DFT results

According to r2SCAN, EuB4O7 [P1] (remark: the magnetic order is undecided) has a largest atomic moment of 6.77 μB, a magnetisation of 0.75 T and a lead of parallel spins over the best other order of 0.0 meV per magnetic atom.
At the r2SCAN level, Ni₆LaSi₂ [Cmcm] shows a volume of 14 Å³ per atom.
According to PBE, VCa₂N₃ [Cmc2₁] has a volume of 15 Å³ per atom. Experimentally, VCa2N3 (C2/c) has a volume of 14.09 Å³/atom (293 K, diffraction).
According to r2SCAN, Cr₂Fe₃Cu₅S₁₀ [P1] has a density of 4.31 g/cm³, an energy above competing phases of 37 meV/atom and a cohesive energy of 4.10 eV/atom.
According to r²SCAN+D4, boron(III) chloride [P6₃/m] has an energy of formation of -1.2 eV per atom.
At the r2SCAN level, strontium metavanadate [C2/m] shows a volume of 15 Å³ per atom. Measurements on SrV2O6 (Pnma) find a volume of 12.49 Å³/atom (diffraction).
At the r2SCAN level, ordered Ba₀.₅Ca₀.₅CO₃ [R-3] shows a density of 3.48 g/cm³, an energy above competing phases of 18 meV/atom and a cohesive energy of 6.07 eV/atom. Experimentally, Ba0.5Ca0.5CO3 (alstonite) has a density of 3.67 g/cm³ (calculated from X-ray cell).
According to r²SCAN+U, CuCrO(PO4) [C2/c] has a density of 4.47 g/cm³.
According to r²SCAN+U, NiLaO₃ [I4/mcm] has a largest atomic moment of 1.19 μB, a magnetisation of 0.21 T, a size of the spin polarisation at Fermi level of 100 % and a lead of parallel spins over the best other order of 64 meV per magnetic atom.
According to r2SCAN, Li3VO4 [P-43n] has a volume of 10 Å³ per atom. Experimentally, Li3VO4 (Pmn21) has a volume of 10.65 Å³/atom (diffraction).
At the r²SCAN+U level, CrCu₃F₁₂ [P2₁/c] shows a density of 4.30 g/cm³ and an energy above competing phases of 6 meV/atom.
According to PBE, CeIr3 [R-3m] has a volume of 18 Å³ per atom. Experimentally, CeIr3 (R-3m) has a volume of 17.65 Å³/atom (diffraction).
According to r²SCAN+rVV10, CdPb₂Cl₆ [Pmc2₁] has a net moment of 0.0 μB per atom.
According to PBE, AlCo₂Sc [Fm-3m] has a volume of 13 Å³ per atom.
At the r2SCAN level, ZnCaSbF [P4/nmm] shows a volume of 20 Å³ per atom.
According to r2SCAN, Al₂Tl₂RbF₉ [P4bm] has a calculated band gap of 4.3 eV.
At the r²SCAN+U level, Ni₃CsF₁₂ [P-3] (remark: the magnetic order is undecided) shows a largest atomic moment of 2.20 μB, a magnetisation of 0.15 T and a lead of parallel spins over the best other order of 0.0 meV per magnetic atom.
According to r2SCAN, Li₆NIBr₂ [C2/m] has an energy of formation of -1.2 eV per atom.
At the HSE06 level, Ba₂AsCl [Fd-3m] shows a calculated least direct gap of 1.69 eV.
At the the RPA on formation and cohesion (on PBEsol's orbitals) level, Be₂PN₃ [Cc] shows a cohesive energy by the RPA of 5.11 eV per atom and a formation energy by the RPA of -1.07 eV per atom.
At the PBE level, GdMg8Ru [P4/mmm] shows a volume of 22 Å³ per atom.
According to r2SCAN, FeNiNaO₃ [P3m1] has a volume of 10 Å³ per atom.
According to r2SCAN, FeLu₂S₄ [I4₁/amd] has an energy of formation of -1.8 eV per atom.
According to r2SCAN, CZGeS [P-42c] has a density of 4.41 g/cm³, an energy above competing phases of 14 meV/atom and a cohesive energy of 3.67 eV/atom. In the lab, Cu2ZnGeS4 (orthorhombic, Pmn21) shows a density of 4.35 g/cm³.